Computed values

cubic perovskite RbHgF$_{3}$ (Pm-3m, No. 221) by HSE06 => calculated least direct gap 5.16 eV
Mg$_{4}$Mn$_{2}$As$_{2}$Te$_{3}$ (R-3m, No. 166) by HSE06 => calculated least direct gap 1.92 eV
LiMnP (P4/nmm, No. 129) by HSE06 => calculated least direct gap 2.04 eV
Ge4P3H7 (P1) by HSE06 => calculated least direct gap 1.39 eV
Ba$_{2}$SrHf$_{2}$O$_{7}$ (I4/mmm, No. 139) by r2SCANh => calculated least direct gap 5.10 eV, calculated band gap with spin-orbit coupling 4.96 eV, density 7.44 g/cm³, energy above competing phases 37 meV/atom
KLu$_{2}$InTe$_{4}$ (C2/m, No. 12) by HSEsol => calculated least direct gap 1.57 eV, density 6.45 g/cm³, energy above competing phases 11 meV/atom
LaZrN$_{2}$I (Cmcm, No. 63) by r2SCAN+rVV10 => calculated least direct gap 1.64 eV
Tl2SnS3 (C2/m) by HSE06 => calculated least direct gap 1.48 eV; vs observed: band gap = 1.44 eV (monoclinic)
hafnium triselenide (HfSe$_{3}$) (P2$_{1}$/m, No. 11) by HSE06 => calculated least direct gap 1.30 eV
PbHg$_{2}$Cl$_{6}$ (P-31m, No. 162) by HSE06 => calculated least direct gap 3.33 eV
MnScTiO$_{4}$ (C2/m, No. 12) by r2SCAN+U => calculated least direct gap 1.37 eV
K3AsTe4 (Pnma) by HSE06 => calculated least direct gap 1.10 eV
NaLi$_{2}$NbO$_{4}$ (Pnma, No. 62) by HSE06 => calculated least direct gap 6.40 eV, density 3.18 g/cm³, energy above competing phases 17 meV/atom
AgTaS3 (Cmcm) by HSE06 => calculated least direct gap 0.72 eV
monoclinic indium(II) selenide by HSE06 => calculated least direct gap 1.68 eV; vs observed: InSe (layered): smallest direct gap = 1.42 eV (optical)
Ti$_{2}$I$_{3}$Cl$_{3}$ (P-62m, No. 189) by r2SCAN+U => calculated least direct gap 1.55 eV
SrCa2Bi2 (Cmc21) by r2SCANh => calculated least direct gap 0.95 eV, density 5.40 g/cm³, energy above competing phases 32 meV/atom
RbWF$_{7}$ (R3m, No. 160) by HSE06 => calculated least direct gap 6.55 eV, density 3.32 g/cm³, energy above competing phases -98 meV/atom
ferrous aluminate (FeAl$_{2}$O$_{4}$) (I4$_{1}$/amd, No. 141) by HSE06 => calculated least direct gap 3.75 eV
NiFeO(AsO$_{4}$) (C2/c, No. 15) by HSE06 => calculated least direct gap 3.16 eV, density 4.77 g/cm³
InOF (Fddd) by r2SCAN => calculated least direct gap 2.14 eV
CsYHgF$_{6}$ (Pmmm, No. 47) by r2SCAN => calculated least direct gap 3.75 eV
RbScO$_{2}$ (P6$_{3}$/mmc, No. 194) by HSE06 => calculated least direct gap 5.55 eV, density 4.61 g/cm³, energy above competing phases 15 meV/atom
NaFe$_{4}$ScO$_{8}$ (R3m, No. 160) by r2SCAN => calculated least direct gap 1.19 eV
Cs$_{2}$P$_{3}$ (R-3c, No. 167) by HSE06 => calculated least direct gap 1.78 eV
K$_{2}$Li$_{4}$SbAs (Pmm2, No. 25) by HSE06 => calculated least direct gap 1.30 eV
CrSeI (F-43m) by r2SCAN => calculated least direct gap 1.18 eV
rubidium perrhenate (RbReO$_{4}$) (I4$_{1}$/a, No. 88) by HSE06 => calculated least direct gap 5.82 eV
nickel hexathiohypodiphosphate (NiPS$_{3}$) (C2/m, No. 12) by HSE06 => calculated least direct gap 3.05 eV; vs observed: optical gap = 1.8 eV (roughly, the onset of absorption above weak d–d peaks, between 10 and 400 K, by spectroscopic ellipsometry, on a single crystal)
RhAsS (P2$_{1}$3, No. 198) by HSE06 => calculated least direct gap 2.25 eV
Ca2Ga2SiO6(OH)2 (I-42m) by r2SCAN+rVV10 => calculated least direct gap 4.32 eV
Sr2GaGeN (P21/m) by HSE06 => calculated least direct gap 1.18 eV